Simulation summary

Formula & Space group & Case & Functional & Average volume per atom [Å3/atom] & measured \\
\hline
TaRe & Pm-3m & no spin & r²SCAN & 16.2 & - \\
tetragonal Ir2Be2Si & I4/mmm & - & r²SCAN & 11.3 & - \\
orthorhombic Sr2Bi2MnO6 & Imm2 & - & r²SCAN & 16.0 & - \\
Li2AuAs & C2/c & - & HSEsol & 18.5 & - \\
tetragonal Ra3TiS5 & I4/mcm & - & r2SCAN+rVV10 & 29.3 & - \\
NaBF4 & F-43m & - & GGA-PBE & 15.2 & NaBF4 (Cmcm): volume 12.11 Å³/atom (diffraction) \\
monoclinic Ca2H(BH4)3 & Pm & - & r²SCAN & 9.3 & - \\
orthorhombic SrCdSbAs & Pnma & - & r²SCAN & 27.6 & - \\
hexagonal AcSe & P6_3/mmc & - & r2SCAN+rVV10 & 31.8 & - \\
orthorhombic Y2Fe2ZnSi3 & Amm2 & - & r²SCAN & 17.0 & - \\
monoclinic AgMnF4 & P2_1/c & - & GGA-PBE & 14.8 & - \\
trigonal GdScWO6 & P-31c & - & r2SCAN+U & 13.0 & - \\
tetragonal RbPt4P & P4/mmm & - & r²SCAN & 21.5 & - \\
rhombohedral cesium hexafluorovanadate(V) & R-3 & - & r²SCAN & 17.0 & - \\
monoclinic LaSbSiO6 & P2_1/m & - & r²SCAN & 13.4 & - \\
triclinic CuMgMn4Ge2O12 & P1 & - & r²SCAN & 9.9 & - \\